DFT results

PBE+D3(BJ) gives triclinic Be₄I₅Br₃ in No. 1 (at 0.5 GPa) (remark: doubtful) an effective mass of electrons of 0.90 m_e. GGA-PBEsol gives tetragonal GeSi₃O₈ in No. 81 (ε_biax = +2.4% in the (001) plane) a strain energy per atom of 1.542 meV per atom and a mean biaxial stress (tension positive) of 0.960 GPa. GGA-PBEsol gives orthorhombic SnSi₄C₅ in No. 44 (remark: without LO-TO splitting) a highest Γ-point phonon frequency of 863 1/cm. Experiment gives WS2 (P63/mmc) a smallest direct gap of 1.97 eV (roughly, as the A exciton's energy, at an unstated temperature, by spectroscopic ellipsometry, on exfoliated multilayer flakes). PBE0 gives hexagonal tungsten disulfide in No. 194 a theoretical Eg (direct) of 3.013 eV. As measured, KTaO3 (Pm-3m) has a band gap of 3.5 eV (perovskite, approximate). vdW-DF-cx predicts that KTaO3 in Pm-3m (started as P4/mbm) has a theoretical band-gap energy of 2.13 eV. HSE predicts that monoclinic MnSbSe₂I in No. 12 (AFM, alternating (001) planes) has a net magnetization of 0.00 μB per atom. In the lab, CO2 (Pa-3) at ambient pressure shows a volume of 14.82 Å³/atom (150 K, diffraction). GGA-PBE predicts that CO2 in P3221 (at 7.5 GPa) has a mean atomic volume of 7.1 A^3/atom. HSE06@PBE predicts that trigonal LuLa₅O₉ in No. 156 has a theoretical band-gap energy of 5.81 eV. GGA-PBEsol predicts that In3Na5O4 in Pm has a formation energy of -1.04 eV atom⁻¹. GGA-PBE gives rhombohedral Al₄NiPt₃ in No. 146 a formation energy of -0.92 eV atom⁻¹. LAK gives hexagonal MnHf in No. 187 (remark: not the ground state) a density of states within about 0.2 eV of the Fermi energy of 0.512 states/eV per atom, a Fermi velocity averaged over the Fermi surface of 3.552 10⁵ m/s, a spin polarization around the Fermi energy of 4.70 % and a max. atomic spin moment ms of 3.945 μB. Measurements on unstrained In2Zn2S5 (hexagonal) find an optical gap of 2.5 eV (300 K, fundamental absorption edge). PBE+D3(BJ) predicts that trigonal In₂Zn₂S₅ in No. 164 (lattice parameters set to Zn₂Ga₂S₅ values) has a theoretical band-gap energy of 0.00 eV.